Computed values

| Crystal | Space group | System | Theory | Remark | Result | measured |
|---|---|---|---|---|---|---|
| Na4HgP2 | R-3m | (11-20) surface, 7.5 Å film | HSE06@PBE | - | conduction band minimum below the vacuum level 2.82 eV | - |
| monoclinic ordered In0.5Ga0.5N | Cm | O_{N} center (site 8 of 8), 1-in-16 replacement | r2SCAN | - | a-axis length 22.58 angstrom; lattice constant b 3.361 angstrom; c-axis length 5.888 angstrom; average bond length at the dopant site (4 nearest neighbors) 2.112 angstrom; relative change in volume per atom 0.978 % | - |
| tetragonal Mg2Rh5NiB2 | P4/mbm | H_{i}^{0} center, 40-atom cell, μi = μi(pure element) | PBEsol | - | E_f -0.32 eV | - |
| monoclinic Nb4MoSi3 | C2/c | - | r2SCAN | - | a-axis length 11.16 angstrom; lattice constant b 9.963 angstrom; c-axis length 5.031 angstrom | - |
| RuB | P63/mmc | (10-10) surface, 9.8 Å film | HSE06 | - | density of electronic states g(E) within roughly 0.2 eV on either side of the Fermi level 0.217 states/eV per atom | - |
| (110) tetragonal ordered Hf0.2Ti0.8C surface | I4/mmm | 6.6 Å slab | optB88-vdW | - | work function φ 4.55 eV | - |
| (010) monoclinic LiFeAl2O6 surface | C2/m | 4.2 Å slab | HISS | not the ground state | ionization energy 7.56 eV | - |
| hexagonal ScZnIn | P6_3mc | Vac_{Sc}^{0} center, simulation box of 36 atoms | HSE06 | - | density of electronic states g(E) within roughly 0.4 eV on either side of the Fermi level 0.334 states/eV per atom | - |
| InGaZnO4 | R3m | - | revTPSS | - | calculated largest gap near EF 1.254 eV; calculated E_gap (HOMO-LUMO) 1.254 eV | InGaZnO4 (R-3m): band gap = 3.5 eV (single crystal) |
| Pt4Pd3Al | C2/m | In substituting for Al, 1 in 4 | r²SCAN+SOC | - | density of electronic states g(E) within roughly 0.4 eV on either side of the Fermi level 0.930 states/eV per atom | - |
| (11-20) rhombohedral ordered LiMg0.5Zn0.5N surface | R3m | 3.5 Å slab | r2SCAN | - | surface formation energy 1.09 J/m^2 | - |
| Zr2SeTe3 | P-3m1 | sheet, 1 layer | HISS | doubtful | calculated band-gap energy 0.31 eV | - |
| SnSi5CGe5 | Pmm2 | neutral Si-on-Sn antisite, 48-atom cell, from the pure elements | HSE06 | doubtful: it includes the strain energy of another functional's geometry | E_f -0.58 eV | - |
| NbPd | - | slab model of the (100) surface, thickness: approx. 9 Å, indexing: ordered cell, substitution: V for outermost Nb | r2SCAN | - | density of electronic states g(E) within roughly 0.2 eV on either side of the Fermi level 0.832 states/eV per atom; spin polarisation of the electronic states near the Fermi level 20.79 %; highest spin magnetic moment among all atomic sites 2.455 μ_B | - |
| trigonal Hf2ZrC2N | P3m1 | - | r2SCAN | - | density of electronic states g(E) within roughly 0.4 eV on either side of the Fermi level 0.154 states/eV per atom | - |
| (10-10) hexagonal Hf2Mn3Fe surface | P6_3/mmc | 8.3 Å slab | r2SCAN | doubtful | total magnetic moment per atom 1.26 Bohr magnetons per atom | - |
| tetragonal SrMg4La5 | P4/mmm | Mg_{La}^{0} center (13-fold site), 40-atom cell, μi = μi(pure element) | HSE06 | doubtful: it includes the strain energy of another functional's geometry | E_f 0.29 eV | - |
| tetragonal Mg4RhCu | I422 | - | WC | - | calculated band-gap energy 0.00 eV | - |
| hexagonal Zr2BTe | P6_3/mmc | Br_{Te} center, doped with 12.5% bromine | PBEsol+SOC | - | density of electronic states g(E) within roughly 0.4 eV on either side of the Fermi level 0.441 states/eV per atom | - |
| Cs2Mn3Se4 | Ibam | neutral Mn vacancy (site 1 of 2), 36-atom cell | PBEsol | not the ground state; doubtful: it relaxed to a cell whose proportions differ from the given one's by over 8% | total spin moment per cell 53 μ_B; highest spin magnetic moment among all atomic sites 4.298 μ_B | - |
| MoB | Pnma | - | HSE06 | - | compression modulus 338 GPa | MoB (I41/amd): bulk modulus = 311 GPa (powder, angle-dispersive X-ray diffraction in a diamond anvil cell) |
| BaNbRhO6 | P312 | (11-20) surface, 5.3 Å film | HSE06 | - | calculated Eg^dir 2.195 eV; highest spin magnetic moment among all atomic sites 0.000 μ_B | - |
| trigonal Sm2O2S | P-3m1 | - | mBEEF | - | density of electronic states g(E) within roughly 0.2 eV on either side of the Fermi level 0.670 states/eV per atom; spin polarisation of the electronic states near the Fermi level 100 %; highest spin magnetic moment among all atomic sites 5.027 μ_B | - |
| hexagonal YbAgBi | P6_3mc | Pb_{Bi} center, 1-in-12 replacement | MACE-MPA-0 (machine-learned potential) | - | substitutional energy 0.60 eV | - |
| trigonal K3Cl2I | P-3m1 | - | N12-SX | - | calculated band-gap energy 4.60 eV | - |
| HgZn3STe3 | Amm2 | (010) surface, 8.5 Å film | r²SCAN+rVV10 | - | surface formation energy 0.45 J/m^2 | - |
| (10-11) hexagonal Hf2S surface | P6_3/mmc | 8.4 Å slab | r2SCAN | - | surface formation energy 2.02 J/m^2 | - |
| trigonal Ta4Nb4CN3 | P3m1 | Sb_{Ta} center (site 2 of 4), 1-in-16 replacement | PBEsol | - | density of electronic states g(E) within roughly 0.4 eV on either side of the Fermi level 0.421 states/eV per atom | - |
| (11-20) rhombohedral ordered CdS0.75Te0.25 surface | R3m | 6.3 Å slab | BLYP+D3 | - | ionization energy 5.19 eV | - |
| (010) orthorhombic GaNbO4 surface | Pnc2 | 9.3 Å slab | r2SCAN | - | conduction band minimum below the vacuum level 5.50 eV | - |
| orthorhombic Zn3Se2Te | C222 | Vac_{Zn}^{0} center (next to 3 Se and 1 Te), 24-atom cell, μi = μi(pure element) | r2SCAN | - | E_f 3.14 eV | - |
| orthorhombic Y2Cu2O2SeS | Imma | - | HSE06 | - | hole effective mass mh* harmonically averaged over directions 0.667 m0; energy of mixing ΔE_mix (reference states: YCuOSe and YCuOS, both in space group P4/nmm) 4.036 meV per atom | - |